LDA predicts that Pt2SeSTe2 [P3m1] (2 + 2 superlattice) (remark: doubtful: it includes the strain energy of another functional's geometry) has a formation energy per atom of -0.4 eV per atom. SevenNet-0 (machine-learned potential) gives NbTaLi2O6 [R3, no. 146] a formation energy per atom of -2.6 eV per atom. r2SCAN+D3(BJ) gives a two-dimensional crystal of GaInS2 (two layers, turned 180°, S over a hollow) (remark: doubtful) an EA of 4.8 eV. SCAN predicts that potassium hexabromoselenate(IV) (K2SeBr6) [Fm-3m, no. 225] (remark: doubtful: it includes the strain energy of another functional's geometry) has a formation energy per atom of -1.1 eV per atom. PBE+D3(BJ) gives a sheet of In2SeS (two layers, turned 180°, Se over S) (remark: doubtful) an E_vac − E_VBM of 6.1 eV. PBE+D3 predicts that In2Ga4AsPSb4 [P3m1] (2 + 2 superlattice) has a computed energy band gap of 0.0 eV. PET-OMAD-S (machine-learned potential) gives zinc-blende gallium(III) antimonide [F-43m, no. 216] a Vickers hardness HV from an empirical formula of 3.937 GPa, a vL (polycrystal) of 3.852 km s⁻¹, a S-wave velocity of the polycrystalline material of 2.162 km s⁻¹ and a Debye temperature (elastic) of 234.5 K. When GaSb (F-43m) is measured, the Knoop hardness is 450 kgf/mm² (300 K), the longitudinal speed of sound is 4.3 km/s, the transverse speed of sound is 2.52 km/s and the Debye temperature is 266 K. LDA gives a sheet of WSTe (two layers, turned 180°, S over W) (remark: doubtful) an EA of 3.3 eV. LDA predicts that a two-dimensional crystal of Bi2SeTe2 has an EA of 4.8 eV. r2SCAN predicts that fcc Ir [Fm-3m] has an atomic volume of 14 Å³ per atom. In experiments on it, the volume is 14.15 Å³/atom (diffraction). LDA predicts that WSiGe [Cmmm, no. 65] (1 + 1 superlattice) has a Debye temperature (elastic) of 542.9 K. PBEsol gives Sn2Zr2S4SeTe3 [Pm, no. 6] (2 + 2 superlattice) an average bond length from Sn to its 6 closest atoms of 2.755 Å and an average bond length from Zr to its 6 closest atoms of 2.703 Å. PET-OMat-S (machine-learned potential) gives a two-dimensional crystal of InAuSe2 (remark: doubtful: it includes the strain energy of another functional's geometry) a formation energy per atom of -0.3 eV per atom. rev-vdW-DF2 predicts that a sheet of MoTe2 (two layers, parallel, Te over a hollow) has a computed energy band gap of 1.0 eV. PBEsol predicts that calcite-type gallium orthoborate has a formation energy per atom of -2.2 eV per atom. PBE gives GaBIn2P4 [P-4m2] (1 + 1 superlattice) a formation energy per atom of -0.1 eV per atom. SevenNet-l3i5 (machine-learned potential) gives NiCoCrTiSb2 [R3m, no. 160] (1 + 1 superlattice) an atomic volume of 17 Å³ per atom. optB88-vdW predicts that GaAlIn4As4Sb2 [P3m1, no. 156] (2 + 2 superlattice) (remark: doubtful: it includes the strain energy of another functional's geometry) has a formation energy per atom of -0.2 eV per atom. PBE+D3(BJ) gives a two-dimensional crystal of gallium monoselenide (GaSe) (two layers, turned 180°, Se over a hollow) an adhesion energy between the two layers of 0.296 J m-2. BLYP predicts that RhPdCu6N2 [P4/mmm, no. 123] (1 + 1 superlattice) has a formation energy per atom of 0.1 eV per atom. PBE gives NaLaTiSnO6 [P4mm] (1 + 1 superlattice) (remark: doubtful: it includes the strain energy of another functional's geometry) a formation energy per atom of -2.5 eV per atom. LDA gives InGaAl2N4 [P3m1] (1 + 1 superlattice) a computed energy band gap of 1.4 eV. MACE-MPA-0 (machine-learned potential) predicts that GaAlHgS4 [P2, no. 3] (2 + 2 superlattice) has a polycrystalline shear modulus in the Voigt-Reuss-Hill approximation of 21.23 GPa and a Hill-averaged Young's modulus of 54.22 GPa. LDA predicts that TaNbN2 [Pmm2] (4 + 4 superlattice) (remark: doubtful: it includes the strain energy of another functional's geometry) has a formation energy per atom of -1.8 eV per atom. MACE-MPA-0 (machine-learned potential) gives Zr3CN [R32, no. 155] a formation energy per atom of -1.1 eV per atom. PBE+D3(BJ) gives a sheet of SiTe2 (two layers, parallel, Te over a deeper Te) a lattice constant a of 3.746 Å, a mean nearest-neighbor separation of 2.709 Å, a vertical distance between the top and bottom atoms of 9.859 Å and a centre-to-centre interlayer spacing of 6.596 Å. rVV10 predicts that Pb2SSe [Pmn21] has a theoretical density of 7.538 g/cm3, a mean nearest-neighbor separation of 3.020 Å, a lattice constant a of 4.340 Å, a lattice parameter b of 12.30 Å, a unit-cell edge length c of 4.338 Å and an average bond length from Pb to its 3 closest atoms of 3.046 Å. PBE+D3(BJ) gives a two-dimensional crystal of HfSeTe (two layers, parallel, Te over Hf) (remark: doubtful) a work function of 4.8 eV. PET-OMat-S (machine-learned potential) gives Co2AuZn [C2/m] an atomic volume of 14 Å³ per atom. PBE predicts that ZnHgSeS [R3m, no. 160] (4 + 4 superlattice) has an atomic volume of 25 Å³ per atom. PET-MAD-S 1.6 (machine-learned potential) gives Zn2SrBaN2F2 [P2_1/m, no. 11] (2 + 2 superlattice) an atomic volume of 15 Å³ per atom. PBEsol gives a two-dimensional crystal of stannic sulfide (SnS2) (two layers, turned 180°, S over S) a computed minimum direct band gap of 1.649 eV.